{"formula": "Ti2NiCu", "sg": "P21/m", "xc": "r2SCAN", "volume [Å³ per atom]": 13.7}
{"formula": "Hf3Si3N8", "sg": "R-3m", "xc": "PET-MAD-S 1.6+D3(BJ) (machine-learned potential)", "volume [Å³ per atom]": 10.6}
{"formula": "monoclinic Cd4SSe2Te", "sg": "Pm", "case": "-2% biaxial strain in the (001) plane", "xc": "PET-MAD-S 1.6 (machine-learned potential)", "volume [Å³ per atom]": 28.9}
{"formula": "Mg4Zn3O7", "sg": "R3m", "case": "at 4 GPa", "xc": "PBE", "volume [Å³ per atom]": 9.6}
{"formula": "w-BN", "sg": "P63mc", "case": "+1.5% uniaxial strain along [0001]", "xc": "LDA", "volume [Å³ per atom]": 5.8, "experiment": "unstrained BN (F-43m): volume = 5.91 Å³/atom (diffraction)"}
{"formula": "monoclinic GaAlSb2", "sg": "Pm", "case": "-1.6% uniaxial strain along [010]", "xc": "PBEsol", "volume [Å³ per atom]": 28.7}
{"formula": "cubic CaB6", "sg": "Pm-3m", "xc": "r2SCAN", "volume [Å³ per atom]": 10.1, "experiment": "volume = 10.17 Å³/atom (diffraction)"}
{"formula": "tetragonal Ba2ZrTiO6", "sg": "P4/mmm", "case": "-1% biaxial strain in the (110) plane", "xc": "rigid-ion Morse (force field)", "volume [Å³ per atom]": 13.7}
{"formula": "hexagonal SiGe", "sg": "P63/mmc", "xc": "SCAN", "volume [Å³ per atom]": 17.8}
{"formula": "orthorhombic In2GaAlSb4", "sg": "Pmm2", "case": "+1.5% uniaxial strain along [010]", "xc": "r2SCAN", "volume [Å³ per atom]": 32.3}
{"formula": "cubic YGa3N4", "sg": "Pm-3m", "xc": "PET-OMAD-S (machine-learned potential)", "volume [Å³ per atom]": 11.0}
{"formula": "orthorhombic FeCoPtNi", "sg": "Pmmm", "case": "-1.2% biaxial strain in the (010) plane", "xc": "PBEsol", "volume [Å³ per atom]": 11.8}
{"formula": "cubic GeTe", "sg": "Fm-3m", "xc": "PBEsol", "volume [Å³ per atom]": 25.7, "experiment": "volume = 27.27 Å³/atom (diffraction)"}
{"formula": "cubic FeAl", "sg": "Pm-3m", "case": "at 5 GPa", "xc": "MEAM (force field)", "volume [Å³ per atom]": 12.0, "experiment": "FeAl (Pm-3m) at ambient pressure: volume = 12.32 Å³/atom (diffraction)"}
{"formula": "WSSe", "sg": "P-3m1", "case": "P-3m1 order with 14% unlike pairs", "xc": "PET-OMat-S+D3(BJ) (machine-learned potential)", "volume [Å³ per atom]": 18.8}
{"formula": "tetragonal CoNi2Si6", "sg": "I4/mmm", "case": "at 6 GPa", "xc": "GFN1-xTB (tight binding)", "volume [Å³ per atom]": 13.8}
{"formula": "GeSiO4", "sg": "Cmmm", "case": "+3% biaxial strain in the (001) plane", "xc": "PET-OMat-S+D3(BJ) (machine-learned potential)", "volume [Å³ per atom]": 9.1}
{"formula": "monoclinic WPtSe4", "sg": "P2/m", "xc": "rVV10", "volume [Å³ per atom]": 22.6}
{"formula": "RuTi", "sg": "Pm-3m", "xc": "PBEsol", "volume [Å³ per atom]": 14.2, "experiment": "volume = 14.42 Å³/atom (diffraction)"}
{"formula": "orthorhombic FeNbO4", "sg": "Cmmm", "case": "+1% biaxial strain in the (001) plane", "xc": "CHGNet 0.3.0 (machine-learned potential)", "remark": "not the ground state", "volume [Å³ per atom]": 11.7, "experiment": "unstrained FeNbO4 (P2/c): volume = 10.82 Å³/atom (diffraction)"}
{"formula": "orthorhombic TiTaAl2", "sg": "Cmmm", "xc": "MS2", "volume [Å³ per atom]": 16.2}
{"formula": "monoclinic Nb3AsP2", "sg": "Cm", "case": "+1% biaxial strain in the (010) plane", "xc": "PBEsol", "volume [Å³ per atom]": 16.3}
{"formula": "tetragonal HfZr3O8", "sg": "P-4m2", "case": "-0.8% biaxial strain in the (001) plane", "xc": "PBEsol", "volume [Å³ per atom]": 10.9}
{"formula": "orthorhombic MnS2", "sg": "Pnnm", "case": "-0.75% uniaxial strain along [100]", "xc": "PBEsol", "volume [Å³ per atom]": 13.4, "experiment": "unstrained MnS2 (Pa-3): volume = 18.76 Å³/atom (diffraction)"}